O₂SY₂ in P6₃/mmc was studied in DFT-HSE06, where its computed E_gap equals 3.98 eV. As measured, O2SY2 (P-3m1) has a band gap of 4.8 eV. SrZnF4 in I41/a was studied in DFT-r2SCAN, where its computed E_gap equals 5.91 eV. KCaI3 in Pnma was studied in G0W0 with spin-orbit coupling, where its computed E_gap equals 5.85 eV. Within DFT-HSE06, Ba₃H₄N₂ in R-3m is found to have a computed E_gap of 2.61 eV. Within DFT-HSE06, TlSe-type InGaSe2 in I4/mcm is found to have a computed E_gap of 0.11 eV. Ca3Sc2Ge3O12 in Ia-3d was studied in DFT-HSE06, where its computed E_gap equals 5.50 eV. ClGaTe in Pca2₁ was studied in DFT-HSE06, where its computed E_gap equals 3.36 eV. As₂Se₂SiZn₃ in P-4m2 was studied in DFT-HSE06, where its computed E_gap equals 1.27 eV. Within DFT-r2SCAN, BP3N6 in P63/m is found to have a computed E_gap of 1.64 eV. Within r²SCAN+rVV10, BaF₂Ge₂Te₂ in R3m is found to have a computed E_gap of 0.57 eV. F₂Mg in I4₁/amd was studied in r²SCAN+rVV10, where its computed E_gap equals 7.99 eV. In experiments on F2Mg (P42/mnm), the band gap is 12.2 eV. HfO₄Rb₂Sr in I-4 was studied in DFT-HSE06, where its computed E_gap equals 4.50 eV. NaO₃RbTi in Cmcm was studied in DFT-HSE06, where its computed E_gap equals 5.32 eV. Se₂Th in P2₁/m was studied in DFT-HSE06, where its computed E_gap equals 0.88 eV. Within DFT-r2SCAN, ZrPCl in Pmmn is found to have a computed E_gap of 0.50 eV. HoNiSb in F-43m was studied in DFT-HSE06 (remark: 4f levels left out), where its computed E_gap equals 0.44 eV. In experiments on HoNiSb (F-43m), the band gap is 0.15 eV (thermal activation gap). Within DD-RSH-CAM with spin-orbit coupling, chalcopyrite As₂GeZn in I-42d is found to have a computed E_gap of 1.18 eV. In experiments on As2GeZn (I-42d), the band gap is 1.15 eV (chalcopyrite, 300 K). CsCuLa₂Se₃Te in Cmcm was studied in DFT-HSE06, where its computed E_gap equals 1.97 eV. Within DFT-HSE06, ClCsF₂ in Pnma is found to have a computed E_gap of 5.98 eV. AgInSiS4 in I-4 was studied in DFT-HSE06, where its computed E_gap equals 2.90 eV. Ag₃ClS in R3m was studied in DFT-HSE06, where its computed E_gap equals 0.00 eV. Within DFT-HSE06, Cs₂I₆Sn double perovskite is found to have a computed E_gap of 0.77 eV. lithium niobate-type MgO₃Ti was studied in DD-r²SCANH, where its computed E_gap equals 5.84 eV. When MgO3Ti (geikielite, R-3) is measured, the band gap is 3.7 eV. Within G0W0 with spin-orbit coupling, LuO₆SbSr₂ in R-3 is found to have a computed E_gap of 6.06 eV. Ba₂HNaPb in P4/mmm was studied in DFT-r2SCAN, where its computed E_gap equals 0.00 eV. Na2ZnGe5 in I-42d was studied in DFT-HSE06, where its computed E_gap equals 0.99 eV. K₂RbSe₃ in Amm2 was studied in DFT-HSE06, where its computed E_gap equals 1.78 eV. Within DD-r²SCANH with spin-orbit coupling, AgAsCaO₄ in Cmcm is found to have a computed E_gap of 4.50 eV. CaCl₃Tl in Pnma was studied in DFT-r2SCAN, where its computed E_gap equals 4.81 eV. Within DFT-r2SCAN, Li₃NbO₄ in C2 is found to have a computed E_gap of 3.51 eV. Within DFT-HSE06, BaSb₂Se₄ in P2₁/c is found to have a computed E_gap of 1.64 eV. 1T-HfS₂ in P-3m1 was studied in HSE06+D3, where its computed E_gap equals 1.60 eV. Measurements on HfS2 (P-3m1) find a band gap of 1.9 eV.